Simulation summary

| Crystal | Symmetry | System | Theory | Remark | Result | measured |
|---|---|---|---|---|---|---|
| Mo2TiWTe8 | Pmm2, #25 | at 1.5 GPa | r2SCAN+rVV10 | without LO-TO splitting | top zone-centre optical mode 292 cm^-1 | - |
| MoNbSeTe3 | P3m1, #156 | +3% biaxial (0001) strain at constant perpendicular cell length | N12-SX | - | max. atomic spin moment m_s 0.388 μB | - |
| MgHgZn2S4 | R3m | +1.2% biaxial strain in the (0001) plane | DD-RSH-CAM | - | computed bandgap 2.46 eV | - |
| cadmium gallate (CdGa2O4) | P-42m, #111 | biaxially strained by +1.2% in the (001) plane | DFT (r2SCAN) | - | computed E_g (direct) 1.979 eV | unstrained CdGa2O4 (Fd-3m): band gap 3.5 eV (powder, diffuse reflectance) |
| chalcopyrite TlCuTe2 | - | - | PET-MAD-S 1.6 (machine-learned potential) | - | formation energy -0.20 eV atom⁻¹ | TlCuTe2 (phase not stated): formation enthalpy -72.6 kJ/mol (298 K, EMF) |
| α-quartz germanium dioxide | - | biaxially strained by -1.5% in the (0001) plane | r2SCAN+D3(BJ) | - | lowest ω_opt(Γ) (< 0 if imaginary) 130.4 cm^-1; average ε_∞ 3.023; polarization-averaged long-wavelength refractive index 1.739; birefringence n_∥ − n_⊥ relative to the optic axis 0.038 | unstrained GeO2 (P42/mnm): electronic permittivity 4.1 (in the basal plane); unstrained GeO2 (hexagonal, P3121): size of the birefringence 0.04; unstrained GeO2 (quartz, P3121): refractive index 1.735 |
| AlCuNiZr | P-6m2, #187 | - | DFT (r2SCAN) | - | V/N 14.9 Å³ per atom | - |
| aluminum monotelluride (AlTe) | P6_3/mmc, #194 | - | HSE06+D3(BJ) | doubtful: it includes the strain energy of another functional's geometry | relative energy E_rel (reference: R3m structure) 145.6 meV atom⁻¹ | - |
| yttrium disilicide (YSi2) | P6/mmm, #191 | uniaxially strained by +1.2% along [1-100] | r2SCAN+rVV10 | - | V/N 18.9 Å³ per atom | unstrained YSi2 (P6/mmm): volume 17.71 Å³/atom (diffraction) |
| wurtzite magnesium telluride | - | +3% biaxial (0001) strain at constant perpendicular cell length | DFT (r2SCAN) | - | mean nearest-neighbour distance 2.841 angstrom; shortest Te–neighbor distance in the first coordination shell 2.841 angstrom; d_max from Te to its first coordination shell 2.860 angstrom | - |
| Ga3AlAs4 | Cm | - | MACE-MPA-0 (machine-learned potential) | without LO-TO splitting | top zone-centre optical mode 271 cm^-1 | - |
| CoZr2Si2 | Immm, #71 | - | hybrid DFT (HSE06) | - | density of states within about 0.2 eV of the Fermi energy 0.385 states/eV per atom | - |
| GeSbSe3 | R-3, #148 | - | r2SCAN+D3(BJ) | - | lowest ω_opt(Γ) (< 0 if imaginary) 37.38 cm^-1 | - |
| Pd2In3 | P-3m1 | -1.2% uniaxial strain along [0001] | DFT (r2SCAN) | - | density of states within about 0.2 eV of the Fermi energy 0.283 states/eV per atom; E(ε) − E(0) 1.300 meV atom⁻¹; applied uniaxial stress (σ > 0 for tension) -1.469 GPa | - |
| SnInCu2Pt2 | I4mm, #107 | - | DFT (r2SCAN) | - | density of states within about 0.2 eV of the Fermi energy 0.335 states/eV per atom | - |
| Zn2RuGa3 | R-3m | - | DFT (PBEsol) | - | V/N 15.4 Å³ per atom | - |